FeSb₂ (I4/mcm) was studied in DFT (LDA), where its cell volume per atom equals 19 Å^3/atom. Measurements on FeSb2 (Pnnm) find a volume of 20.32 Å³/atom (diffraction).
PbSn2S3 (P-3m1) was studied in DFT-r2SCAN, where its cell volume per atom equals 25 Å^3/atom.
BaCa₂As₂ (P3̄m1) was studied in DFT (LDA), where its cell volume per atom equals 31 Å^3/atom.
PbAl₂O₄ (P6₃22) was studied in DFT-r2SCAN, where its cell volume per atom equals 14 Å^3/atom. Measurements on PbAl2O4 (P1) find a volume of 14.14 Å³/atom (diffraction).
Ba₂IrZnO₆ (Fm3̄m) (biaxially strained by +2% in the (001) plane) was studied in DFT-HSE06 (remark: not the ground state), where its cell volume per atom equals 13 Å^3/atom.
Within DFT-r2SCAN, gamma-CuTi-type TiAg (uniaxial strain ε = +2.4% along [110]) is found to have a cell volume per atom of 17 Å^3/atom. As measured, unstrained TiAg (P4/mmm) has a volume of 17.17 Å³/atom (diffraction).
Within DFT-PBEsol, NbAgCo₂Ni₂ (Imm2) is found to have a cell volume per atom of 12 Å^3/atom.
Within PET-MAD-S 1.6 (machine-learned potential), ordered AlAs₀.₅Sb₀.₅ (P3m1) (biaxially strained by -1.2% in the (101̄0) plane) is found to have a cell volume per atom of 26 Å^3/atom.
SrPtGe3 (Fmm2) was studied in SevenNet-l3i5 (machine-learned potential), where its cell volume per atom equals 21 Å^3/atom.
TiTaNb₂ (F4̄3m) was studied in DFT-r2SCAN, where its cell volume per atom equals 18 Å^3/atom.
Within DFT-PBEsol, TiSi (P4/mmm) is found to have a cell volume per atom of 15 Å^3/atom.
Within GFN1-xTB (tight binding), Ga₆PAs₄Sb (Pmm2) is found to have a cell volume per atom of 25 Å^3/atom.
Within DFT (LDA), TiIrRhCu (Pmmm) is found to have a cell volume per atom of 13 Å^3/atom.
Within DFT-PBEsol, bcc Nb (uniaxial strain ε = -0.75% along [001]) is found to have a cell volume per atom of 17 Å^3/atom. As measured, unstrained Nb (Im-3m) has a volume of 17.98 Å³/atom (diffraction).
FeP4 (C2221) was studied in DFT-PBEsol, where its cell volume per atom equals 14 Å^3/atom. Experimentally, FeP4 (C2221) has a volume of 14.13 Å³/atom (diffraction).
Cl₃F (Cmc2₁) (pressure: 4 GPa) was studied in PBEsol+D3, where its cell volume per atom equals 18 Å^3/atom.
Within DFT (LDA), Bi₃O₄Cl (P4/mmm) is found to have a cell volume per atom of 17 Å^3/atom. As measured, Bi3O4Cl (C2/c) has a volume of 18.66 Å³/atom (293 K, diffraction).
Within r2SCAN+D3(BJ)-ATM, ZrIn₃ (I4/mmm) (biaxially strained by +1.2% in the (001) plane) is found to have a cell volume per atom of 22 Å^3/atom.
Within AM05, ordered Sn₀.₂₅Si₀.₇₅ (Cmcm) (biaxially strained by -1.5% in the (100) plane) is found to have a cell volume per atom of 23 Å^3/atom.
Within DFT-r2SCAN, LiLu₂RuO₆ (P2₁/c) (uniaxial strain ε = -2.4% along [010]) is found to have a cell volume per atom of 11 Å^3/atom.
Within DFT-PBEsol, Sn₃N₄ (Pnma) is found to have a cell volume per atom of 13 Å^3/atom.
PbZrO₃ (P2₁/m) (pressure: 12 GPa) was studied in PET-OMat-S (machine-learned potential), where its cell volume per atom equals 13 Å^3/atom. When PbZrO3 (Pbam) at ambient pressure is measured, the volume is 14.27 Å³/atom (100 K, diffraction).
SrCu (R3̄m) (uniaxial strain ε = -1% along [0001]) was studied in SevenNet-l3i5 (machine-learned potential), where its cell volume per atom equals 31 Å^3/atom.
Within SevenNet-l3i5 (machine-learned potential), InAl3P4 (Pmm2) is found to have a cell volume per atom of 22 Å^3/atom.